When matlockite-type BaFCl (P4/nmm) (at 1.5 GPa) is calculated with GGA-PBEsol, the elastic stiffness constant C33 is 77.26 GPa, the elastic stiffness constant C44 is 21.28 GPa, the Poisson's ratio from the Hill-averaged bulk and shear moduli is 0.325, the isotropic aggregate V_P is 4.192 km/s, the polycrystalline transverse sound velocity is 2.136 km/s and the Debye temperature Θ_D from the average sound velocity is 254.0 K. In experiments on BaFCl (P4/nmm) at ambient pressure, the C33 is 65.6 GPa (sound velocities) and the C44 is 20.4 GPa (sound velocities). We ran r²SCAN on NiW3 (No. 221) and found that its E_form is 0.23 eV/atom. When half-Heusler NiHfSi is calculated with GGA-PBE, the bulk modulus is 155 GPa. We ran GGA-PBEsol on C15 LaRh2 (Fd-3m) (on the lattice of LaPt2) and found that its resistivity ρ at 300 K is 34.0 uOhm cm. We ran PET-OMAD-S (machine-learned potential) on MoTi (No. 221) and found that its bulk modulus is 161 GPa. When Hf2CN (No. 160) is calculated with BLYP, the atomic volume is 15.8 A^3/atom. We ran PET-OMat-S (machine-learned potential) on CoB (No. 221) and found that its atomic volume is 7.6 A^3/atom. In experiments on CoB (Pnma), the volume is 7.86 Å³/atom (diffraction). We ran PET-OMat-S (machine-learned potential) on Cu2PtRh (No. 123) and found that its atomic volume is 13.4 A^3/atom. We ran PET-OMat-S+D3(BJ) (machine-learned potential) on MgAgAs-type SnAuSc and found that its direction-averaged lattice contribution to the thermal conductivity at 300 K is 10.10 W/m-K and its mean phonon thermal conductivity κ_ph at 300 K, excluding phonon-isotope scattering is 10.19 W/m-K. In experiments on it, the thermal conductivity is 11 W/(m K) (polycrystal, 295 K, less the electrons' part, flash diffusivity with Dulong-Petit heat capacity). We ran GGA-PBEsol on wurtzite ZnTe ((0001) in-plane biaxial strain of -1.2%) and found that its atomic volume is 27.5 A^3/atom. In the lab, unstrained ZnTe (P63mc) shows a volume of 27.59 Å³/atom (diffraction). When PtAl5 (P4/mmm) (on the lattice of NiAl5) is calculated with LDA, the average DOS within approximately ±0.2 eV of the Fermi level is 0.363 states/eV per atom. When CsAu2 (P6/mmm) is calculated with r²SCAN, the e-ph resistivity at 300 K (I ∥ ab) is 9.928 uOhm cm, the phonon resistivity ρ_ph parallel to c at T = 300 K is 557.8 uOhm cm, the λ_e-ph is 0.194 and the electronic mean free path at T = 300 K is 18.98 nm. When B2AsSb (No. 160) (uniaxial [0001] strain of +3%, laterally clamped) is calculated with LDA, the CBM effective mass is 0.29 m_0. When Al3P2N (Imm2) is calculated with PET-MAD-S 1.6 (machine-learned potential), the E_form is -0.85 eV/atom. We ran GGA-PBE on δ-Ni2Al3 (6 GPa) and found that its average DOS within approximately ±0.2 eV of the Fermi level is 0.263 states/eV per atom. We ran PET-OMAD-S (machine-learned potential) on epsilon-TiH2 (I4/mmm) (at 12 GPa) and found that its atomic volume is 6.5 A^3/atom. Experiment gives TiH2 (I4/mmm) at ambient pressure a volume of 7.25 Å³/atom (diffraction). When hcp Mg (No. 194) (2 GPa) is calculated with GGA-PBE, the basal-plane ρλ is 9.810 10⁻¹⁶ Ω m² and the ρ_0λ along c is 9.072 10⁻¹⁶ Ω m². When CaCN2 (No. 166) (5 GPa) is calculated with PET-OMAD-S (machine-learned potential), the atomic volume is 13.4 A^3/atom. In the lab, CaCN2 (R-3m) at ambient pressure shows a volume of 14.54 Å³/atom (diffraction). When rock-salt NaBr (Fm-3m) (at 1.5 GPa) is calculated with LDA (remark: without LO-TO splitting), the highest Γ-point phonon frequency is 175 cm^-1. When NaBr (Fm-3m) is measured, the highest zone-centre phonon is 135 cm⁻¹ (film, far-infrared transmission). When Al2LaGe2 (No. 164) is calculated with PBE+D3(BJ), the average DOS within approximately ±0.2 eV of the Fermi level is 0.364 states/eV per atom. When NiZr2 (No. 140) is calculated with GGA-PBEsol, the average DOS within approximately ±0.2 eV of the Fermi level is 1.018 states/eV per atom, the isotropically averaged Drude plasma energy is 3.426 eV, the free-carrier plasma energy in the ab plane is 3.564 eV, the Drude ħω_p (c-axis component) is 3.131 eV, the direction-averaged ρλ is 11.84 10⁻¹⁶ Ω m² and the basal-plane ρλ is 11.24 10⁻¹⁶ Ω m². We ran GGA-PBEsol on fluorite-type CoSi2 (No. 225) and found that its atomic volume is 12.5 A^3/atom. As measured, it has a volume of 12.87 Å³/atom (diffraction). When Pt2Li (No. 227) is calculated with r²SCAN, the resistivity ρ at 300 K is 15.2 uOhm cm. When ordered Ga0.25Al0.75As (No. 115) is calculated with GGA-PBEsol (remark: doubtful), the CBM effective mass is 0.32 m_0. When GaAg2Au (No. 187) is calculated with PET-OMat-S (machine-learned potential), the E_form is -0.04 eV/atom. When rock-salt KCl (Fm-3m) is calculated with GGA-PBEsol, the mass per unit volume is 2.031 g cm⁻³, the average nearest-neighbor distance ⟨d_NN⟩ is 3.124 Å, the lattice constant a is 6.247 Å and the average nearest-neighbor distance at the 6-coordinate K site is 3.124 Å. Experiment gives KCl (Fm-3m) a density of 1984 kg/m³ (sylvine) and a = 6.291 Å (rock salt). We ran MS2 on cubic BaF2 (No. 225) (remark: doubtful) and found that its hole conductivity effective mass (directional harmonic mean) is 3.794 m_0. When antifluorite Rb2S (Fm-3m) (at 4 GPa) is calculated with GW (G0W0@PBEsol), the calculated band-gap energy is 3.92 eV. When B2 ZnAu (No. 221) (5 GPa) is calculated with GGA-PBE, the average DOS within approximately ±0.2 eV of the Fermi level is 0.231 states/eV per atom and the Fermi velocity averaged over the Fermi surface is 15.03 10⁵ m/s. When AlB2-type ZrB2 (No. 191) ((10-10) in-plane biaxial strain of -0.5%) is calculated with optB86b-vdW, the average DOS within approximately ±0.2 eV of the Fermi level is 0.103 states/eV per atom, the elastic strain energy is 1.015 meV atom⁻¹ and the average in-plane stress (tensile positive) is -3.035 GPa. We ran MEAM (force field) on Al2NiCo (No. 123) and found that its atomic volume is 11.8 A^3/atom. When ZnCdMgTe3 (No. 156) is calculated with GGA-PBEsol, the E_form is -0.51 eV/atom.